Simulation summary

Ti3GeC2 in P63/mmc by BLYP → lattice constant a 3.140 Å, lattice constant c 18.069 Å; vs lab value: a = 3.08, c = 17.76 Å (MAX phase)
alpha-CoI2 in P-3m1 by r2SCAN+U+rVV10 → lattice constant a 4.039 Å, lattice constant c 6.642 Å; vs lab value: a = 3.96 Å
GaHfNi2 in Fm-3m, No. 225 by DFT (PBE) → lattice constant a 6.088 Å; vs lab value: a = 6.045 Å (diffraction)
Ag2NbS8P2 in Pnma, No. 62 by BLYP → lattice constant a 12.924 Å, lattice constant b 27.532 Å, lattice constant c 7.116 Å; vs lab value: a = 12.219, b = 26.372, c = 6.752 Å (diffraction, on the paper's own axes)
B2 RuAl in Pm-3m by BEEF-vdW → lattice constant a 3.010 Å; vs lab value: a = 2.992 Å (diffraction)
FeSi2 in Cmce by RPBE → lattice constant a 9.927 Å, lattice constant b 7.813 Å, lattice constant c 7.862 Å; vs lab value: a = 9.879, b = 7.799, c = 7.839 Å (on the paper's own axes)
cubic europium titanate by r2SCAN+D4 → lattice constant a 3.891 Å; vs lab value: a = 3.908 Å (295 K, laboratory powder XRD)
Ta5Ge3 in I4/mcm, No. 140 by r2SCAN meta-GGA → lattice constant a 6.635 Å, lattice constant c 12.030 Å; vs lab value: a = 6.6, c = 12.01 Å (α, tetragonal)
BaB6 in Pm-3m by DFT-LDA → lattice constant a 4.207 Å; vs lab value: a = 4.269 Å (simple cubic CsCl structure)
Tl6SI4 in P4/mnc by DFT-LDA → lattice constant a 8.828 Å, lattice constant c 9.366 Å; vs lab value: a = 9.176, c = 9.588 Å (293 K, diffraction)
CrB-type yttrium monosilicide by SCAN → lattice constant a 4.283 Å, lattice constant b 10.546 Å, lattice constant c 3.830 Å; vs lab value: a = 4.25 Å (on the paper's own axes)
Cu2Cs3I5 in Pnma, No. 62 by MS2 → lattice constant a 10.264 Å, lattice constant b 11.735 Å, lattice constant c 14.380 Å; vs lab value: a = 10.147, b = 11.675, c = 14.386 Å (diffraction, on the paper's own axes)